Computed values

Ba₃O₆Sc₂ in I4/mmm was studied in SevenNet-l3i5 (machine-learned potential), where its volume equals 17.3 Å³/atom.

Na₂NbO₆Ta in R-3 was studied in MACE-MPA-0 (machine-learned potential), where its volume equals 12.3 Å³/atom.

Within DFT-PBEsol, ordered TiSi₀.₅Ge₀.₅ in C2/m is found to have a volume of 14.9 Å³/atom.

ordered In₀.₂₅Ga₀.₇₅Sb in P-43m was studied in PET-OMat-S (machine-learned potential), where its volume equals 31.6 Å³/atom.

In experiments on B2Ru (Pmmn), the volume is 8.97 Å³/atom (diffraction). B₂Ru in Pmmn was studied in DFT-PBEsol, where its volume equals 8.8 Å³/atom.

Pb4TeSe3 in C2/m was studied in DFT-PBE, where its volume equals 31.9 Å³/atom.

CdHg₂S₈Zn₅ in Pm was studied in Stillinger-Weber (force field), where its volume equals 21.7 Å³/atom.

ordered Sn₀.₅Ge₀.₅ in R-3m was studied in PET-OMat-S (machine-learned potential), where its volume equals 30.0 Å³/atom.

AlGa₂In₉Se₉Te₃ in P31m was studied in PET-OMAD-S+D3(BJ) (machine-learned potential), where its volume equals 27.7 Å³/atom.

Within PET-OMat-S (machine-learned potential), CoIrNi₂Pt₄Si₈ in Cm is found to have a volume of 14.1 Å³/atom.

Experiment gives BaO3Sn (Pm-3m) a volume of 13.87 Å³/atom (diffraction). Within MACE-MPA-0 (machine-learned potential), cubic BaO₃Sn is found to have a volume of 14.6 Å³/atom.

Within DFT (r2SCAN), A15 AlNb₃ in Pm-3n is found to have a volume of 17.4 Å³/atom.

Within DFT-PBEsol, AsBa₄BiO₁₂Sb₂ in I4/mmm is found to have a volume of 14.7 Å³/atom.

Within rev-vdW-DF2, Mo₄O₂Se₃Te₃ in Pm is found to have a volume of 20.3 Å³/atom.

As measured, TiSi2 (Fddd) has a volume of 14.14 Å³/atom (diffraction). C54 TiSi2 in Fddd was studied in SevenNet-0 (machine-learned potential), where its volume equals 14.2 Å³/atom.

Within PET-MAD-S 1.6 (machine-learned potential), MgPbSeTe in R3m is found to have a volume of 27.8 Å³/atom.